Crystal	Symmetry	System	Theory	Calculated energy band gap [eV]	expt.
Cs2La2TeSe3	P3m1	-	HSE	2.36	-
SrSnO3	Imma, No. 74	+3.6% uniaxial strain along [010]	evGW0@r²SCAN	3.73	unstrained SrSnO3 (perovskite, Pnma): optical gap = 4.06 eV
C10H10Br4N2Zn	P21/c, No. 14	-	HSE06+D3(BJ)	2.84	-
chalcopyrite AgAlSe2	-	+0.5% uniaxial strain along [001]	HSE	2.32	unstrained AgAlSe2 (I-42d): band gap = 2.55 eV
C40 CrSi2	P6222	+1% uniaxial strain along [11-20]	HSE	1.39	unstrained CrSi2 (C40 hexagonal, P6222): band gap = 0.35 eV (indirect)
VB4	Immm, No. 71	on the lattice of NbB4	optB88-vdW	0.00	-
Se	Cmme, No. 67	at 3 GPa	HSE06+D3(BJ)	0.50	Se (P3121) at ambient pressure: band gap = 1.79 eV
C3H6N8	P-1	at 1 GPa	HSE06+D3(BJ)	5.28	-